Calculated properties

MnPt₅Si in No. 123 | r²SCAN | main component Vzz of the EFG tensor at Si 0.53 ×10²¹ V/m²
IrNi₃ in No. 139 | r2SCAN + spin-orbit coupling | μ₀H_a 49 T
SrGeO₃(11-1)/Bi₂O₂Te(112) heterojunction | r2SCAN+rVV10 with HSE06 band edges | CBO (SrGeO₃ − Bi₂O₂Te) 1.66 eV
Cu₆NbTe₈V in No. 111, missing Te atom (Va(Te)), Wyckoff 4n, x = 0.25, y = 0.25, z = 0.37, optimum growth conditions for this defect to form | r2SCAN+rVV10 with HSE06 band edges (remark: further charges may be stable) | formation energy at the VBM for charge state 0 2.87 eV
AlBaGaTe₄ in No. 125, Ga-site vanadium | HSE06 | (+/0) thermodynamic transition level above the valence band edge 0.00 eV | (+/0) thermodynamic transition level below the conduction band edge 1.66 eV | (0/-) thermodynamic transition level above the valence band edge 1.52 eV | (0/-) thermodynamic transition level below the conduction band edge 0.14 eV
Co₂Sb₂ScTi in No. 31 | r²SCAN | Curie-Weiss temperature θCW 15 K
FeNb₆Pt in No. 200 | r²SCAN | Curie-Weiss temperature θCW -347 K | maximum magnon velocity v_max 49 km/s
delafossite AgInO2 in R-3m, neutral In vacancy, In-rich | r²SCAN (remark: ends as Ag on In's site beside a vacancy of Ag) | energy of formation 6.49 eV
HfO₄Ti in No. 2, Hf-site Ce (Ce(Hf)), growth conditions giving the lowest defect formation energy | r2SCAN with HSE06 band edges (remark: further charges may be stable) | formation energy ΔEf with the Fermi level at the center of the bandgap 0.52 eV
Sc4CoAl in F-43m | r²SCAN | universal anisotropy factor AU 0.03
cuprostibite (Cu₂Sb) | revTPSS | cell volume per atom 15.7 Å3/atom [measured: volume = 16.28 Å³/atom (diffraction)]
B₂OsSc in No. 62, 189Os Mössbauer spectrum | r²SCAN | Os Mössbauer isomer shift with respect to the ¹⁸⁹Ir source -0.21 mm/s | osmium nuclear quadrupole coupling e²Qq 12.24 mm/s | main component Vzz of the EFG tensor at Os 17.2 ×10²¹ V/m² | ηQ(Os) 0.49
BiMg2MnO6 in R3 | r2SCAN + spin-orbit coupling | μ_orb of Mn (spins ∥ c) -0.016 μB | m_orb(Mn) for M ∥ a -0.017 μB
BaAl in R-3m | r2SCAN+rVV10 | plasma energy 1.45 eV | r.m.s. Fermi speed 2.92 ×10⁵ m/s | ρ·λ 71.9 ×10⁻¹⁶ Ω m² | lowest plasma frequency ωp 1.37 eV | highest plasma frequency ωp in any direction 1.48 eV | figure of merit ρλ along the optimal transport axis 66.9 ×10⁻¹⁶ Ω m²
YScO3 in Pnma, Mn on Sc's site, in the growth that favours it most | r2SCAN with HSE06 band edges (remark: further charges may be stable) | formation energy ΔEf with the Fermi level at the center of the bandgap 0.37 eV
CrGa₂O₆V in No. 146 | r2SCAN+U | √⟨u²⟩ per Cartesian component for Ga at 298 K 0.063 Å | √⟨u²⟩ per Cartesian component for Cr at 298 K 0.055 Å | √⟨u²⟩ per Cartesian component for V at 298 K 0.058 Å | √⟨u²⟩ per Cartesian component for O at 298 K 0.068 Å
Ce₃DyK₄S₈ in No. 166 | r2SCAN+rVV10 shifted to the HSE06 gap | long-wavelength refractive index 2.01 | electronic dielectric constant 4.05 | refractive index at 589 nm 2.07 | Δn (long-wavelength limit) 0.104 | Δn at 589 nm 0.124 | Abbe number 21
amorphous Sb7Se72Te21 | r²SCAN | low-frequency dielectric constant 15.225
CuSiSr₂ in No. 38 | r²SCAN | energy above hull (E_hull) 54 meV/atom | cohesive energy Ec 3.34 eV atom⁻¹ | density of states at the Fermi level 0.45 per eV per atom | γ_band 4.24 mJ/(mol K²) | density 3.93 g/cm^3
C₁₆H₁₂N₂ in No. 14 | r2SCAN+rVV10 shifted to the HSE06 gap | Abbe number 5.9
AuBaScSeTe₂ in No. 63, 197Au Mössbauer spectrum | r2SCAN+rVV10 | QS(Au) -0.34 mm/s | main component Vzz of the EFG tensor at Au -3.17 ×10²¹ V/m² | ηQ(Au) 0.35
chalcopyrite AlGaN₂ | r²SCAN | largest electro-optic tensor element rij 0.30 pm/V | maximum electro-optic figure of merit n³r 3.14 pm/V | maximum n³r/ε with ε along the applied field 0.35 pm/V
AuCsS₂ in No. 127, 197Au Mössbauer spectrum | r2SCAN+rVV10 | QS(Au) 2.41 mm/s | main component Vzz of the EFG tensor at Au 21.5 ×10²¹ V/m² | ηQ(Au) 0.61
GdNaO₂ in No. 141 | r2SCAN + spin-orbit coupling | magnetic anisotropy constant K -0.69 MJ/m³ | magnetocrystalline anisotropy energy -0.25 meV per magnetic atom